Computed values

compound & space group & case & functional & remark & result & experiment \\
\hline
delafossite AgInO2 & R-3m & vanadium on the Ag site, 1 out of 13 & HSE & doubtful: the moment doesn't fit the electron count, so bands are partly filled on this k-mesh & theoretical widest gap near the Fermi level 0.647 eV; theoretical gap between filled and empty levels 0.000 eV; net spin moment of the cell 2.25 μB; largest spin moment on one atom 1.842 μB & undoped AgInO2 (3-layer polytype, R-3m): band gap 2.05 eV (powder, diffuse reflectance) \\
ordered WS1.4Se0.6 & - & free-standing 2D crystal & HISS & - & theoretical widest gap near the Fermi level 2.428 eV; theoretical gap between filled and empty levels 2.428 eV & - \\
orthorhombic InAlPAs & I212121 & neutral Al vacancy defect, supercell size: 32 atoms & HSE & - & theoretical widest gap near the Fermi level 1.480 eV; theoretical gap between filled and empty levels 0.000 eV & - \\
wurtzite-stannite Cu2ZnSiS4 & - & Se on the S site (site 1 of 3), 1 out of 16 & r²SCAN & - & theoretical widest gap near the Fermi level 1.707 eV; theoretical gap between filled and empty levels 1.707 eV & undoped Cu2ZnSiS4 (orthorhombic, wurtzite-derived, Pmn21): band gap 3.25 eV \\